DFT results

Task: estimate the PBE result for MnRb2Se2 (Ibam) (biaxially strained by +2.4% in the (100) plane).
Answer: V/N 35.2 Å3/atom
Experiment gives unstrained MnRb2Se2 (Ibam) a volume of 33.13 Å³/atom (diffraction).

Task: estimate the PBE+U result for SrCo2Nb2O9 (Cmc21).
Answer: V/N 13.2 Å3/atom

Task: estimate the WC result for MnFe2CoNi8 (Pmmm).
Answer: V/N 10.7 Å3/atom

Task: estimate the PBEsol result for strontium digallide (P6/mmm) (-4.5% [1-100] uniaxial strain).
Answer: V/N 24.6 Å3/atom

Q: What does PBE give for wurtzite cadmium selenide?
A: The V/N is 30.1 Å3/atom.
In experiments on it, the volume is 28.05 Å³/atom (diffraction).

Q: What does SevenNet-0 (machine-learned potential) give for Hf2Li6O7 (C2/c)?
A: The V/N is 10.5 Å3/atom.

Q: What does PBE give for cupric oxide (P42/mmc) (-0.75% [001] uniaxial strain)?
A: The V/N is 11.2 Å3/atom.
In experiments on unstrained CuO (C2/c), the volume is 10.13 Å³/atom (diffraction).

Task: estimate the PET-MAD-S 1.6 (machine-learned potential) result for MoN (P63/mmc).
Answer: V/N 10.0 Å3/atom
Experiment gives MoN (P63mc) a volume of 10.01 Å³/atom (diffraction).

Q: What does PET-MAD-S 1.6 (machine-learned potential) give for Ag2ClBr (Fd-3m)?
A: The V/N is 22.8 Å3/atom.

Task: estimate the PBE result for NbP2Ta (C2).
Answer: V/N 15.9 Å3/atom

Task: estimate the rev-vdW-DF2 result for MgO4SnZn2 (P-42m) (at 12 GPa).
Answer: V/N 12.8 Å3/atom

Q: What does EAM (force field) give for AgAl2Cu (R3m)?
A: The V/N is 15.7 Å3/atom.

Task: estimate the PBEsol result for rock salt germanium carbide (Fm-3m) (biaxially strained by -3% in the (001) plane).
Answer: V/N 9.9 Å3/atom

Task: estimate the PBE+D3(BJ) result for cinnabar mercury telluride.
Answer: V/N 30.2 Å3/atom
Measurements on HgTe (F-43m) find a volume of 33.50 Å³/atom (diffraction).

Q: What does PBE give for 8H-silicon carbide (biaxially strained by +0.8% in the (0001) plane)?
A: The V/N is 10.7 Å3/atom.
Experimentally, unstrained SiC (8-layer polytype, P63mc) has a volume of 10.34 Å³/atom (diffraction).

Task: estimate the PET-OMAD-S (machine-learned potential) result for TiPt3Si4 (Pm).
Answer: V/N 15.0 Å3/atom